ZrNi2Si2 (I4/mmm) was studied in r2SCAN+SOC, where its V/N equals 13.6 Å3/atom. Experiment gives ZrNi2Si2 (I4/mmm) a volume of 13.61 Å³/atom (diffraction). Within PET-OMat-S (machine-learned potential), CuAu-I AlGaAs2 (ε_biax = -2.25% in the (100) plane) is found to have a V/N of 22.9 Å3/atom. Within SevenNet-l3i5 (machine-learned potential), Zr2Hf (P6/mmm, no. 191) (ε_biax = -0.5% in the (0001) plane) is found to have a V/N of 22.5 Å3/atom. Within CHGNet 0.3.0 (machine-learned potential), Sb (P4/mmm, no. 123) is found to have a V/N of 30.2 Å3/atom. Experiment gives Sb (R-3m) a volume of 29.99 Å³/atom (78 K, diffraction). Within LDA, HfV2S4Se2 (P-3m1) (remark: doubtful) is found to have a V/N of 18.1 Å3/atom. AlGa4N2As3 (R3m, no. 160) (ε_biax = -0.5% in the (0001) plane) was studied in PBEsol, where its V/N equals 17.7 Å3/atom. Within PBEsol, Pt6MoNb (P-6m2, no. 187) is found to have a V/N of 15.2 Å3/atom. AlGaIn2Se4 (C2, no. 5) was studied in PBEsol, where its V/N equals 26.8 Å3/atom. Al3In2N4Sb (R3m, no. 160) was studied in LDA, where its V/N equals 15.0 Å3/atom. PtSr2O4 (Cmmm, no. 65) was studied in rMS-RPBEl, where its V/N equals 17.4 Å3/atom. Within HISS, NiRh2Al (P4/mmm, no. 123) (remark: doubtful: a missing or small moment may come from starting with too little spin, or none) is found to have a V/N of 12.4 Å3/atom. Al2InN3 (I-4m2, no. 119) (ε_biax = +0.5% in the (001) plane) was studied in PBEsol, where its V/N equals 12.0 Å3/atom. Within r2SCAN, CuBS2 (I-42d, no. 122) (ε_biax = +2.25% in the (100) plane) is found to have a V/N of 14.4 Å3/atom. In5RuY (P4/mmm, no. 123) was studied in PET-MAD-S 1.6 (machine-learned potential), where its V/N equals 22.9 Å3/atom. Within PBEsol, NiNb2 (Fmmm, no. 69) is found to have a V/N of 15.1 Å3/atom. Within optB88-vdW, 4H-Ag (P63/mmc, no. 194) is found to have a V/N of 17.6 Å3/atom. When it is measured, the volume is 18.04 Å³/atom (diffraction). Within optB88-vdW, GaCuPdIr (F-43m, no. 216) is found to have a V/N of 14.0 Å3/atom. CuTiB (Cmcm, no. 63) (ε_biax = -2.25% in the (001) plane) was studied in MACE-MPA-0 (machine-learned potential), where its V/N equals 10.6 Å3/atom. WIr3O8 (Immm, no. 71) was studied in HSE12, where its V/N equals 10.7 Å3/atom. Within PBEsol, TaAs (I41md, no. 109) (uniaxial strain ε = +1.5% along [001]) is found to have a V/N of 17.1 Å3/atom. Within PET-OMAD-S (machine-learned potential), SnSi3 (Fmm2) is found to have a V/N of 24.5 Å3/atom. Within BEEF-vdW, Fe3Ge (Fm-3m) (-2.4% uniaxial strain along [111]) is found to have a V/N of 11.7 Å3/atom. As measured, unstrained Fe3Ge (P63/mmc) has a volume of 12.21 Å³/atom (diffraction). Within PET-OMat-S+D3(BJ) (machine-learned potential), SnCu2Cl6 (R-3, no. 148) is found to have a V/N of 22.7 Å3/atom. Within PET-OMAD-S (machine-learned potential), Al3InN4 (Pm, no. 6) (ε_biax = +2% in the (010) plane) is found to have a V/N of 11.9 Å3/atom. Within HSE06, B19 IrW (ε_biax = -0.8% in the (001) plane) is found to have a V/N of 14.6 Å3/atom. Experiment gives unstrained IrW (Pmma) a volume of 14.78 Å³/atom (diffraction). Within CHGNet 0.3.0 (machine-learned potential), BaNi2P2 (I4/mmm) (at 4.5 GPa) is found to have a V/N of 17.4 Å3/atom. layered perovskite Nb2Sr2O7 (Cmc21, no. 36) was studied in r2SCAN+rVV10, where its V/N equals 13.7 Å3/atom. In the lab, it shows a volume of 13.58 Å³/atom (diffraction). AgYSe2 (Pmm2, no. 25) was studied in PBEsol, where its V/N equals 22.6 Å3/atom. Within r2SCAN, ZrTa2C3 (P4/nmm, no. 129) is found to have a V/N of 11.7 Å3/atom. Within MACE-MPA-0 (machine-learned potential), ZrTiPd (P4/nmm) (-0.8% biaxial strain in the (001) plane) is found to have a V/N of 18.1 Å3/atom. Zn3Hg2Cd3S8 (P3m1, no. 156) was studied in PET-MAD-S 1.6+D3(BJ) (machine-learned potential), where its V/N equals 22.9 Å3/atom. Ag5Ir2 (C2/m, no. 12) was studied in PBEsol, where its V/N equals 16.0 Å3/atom.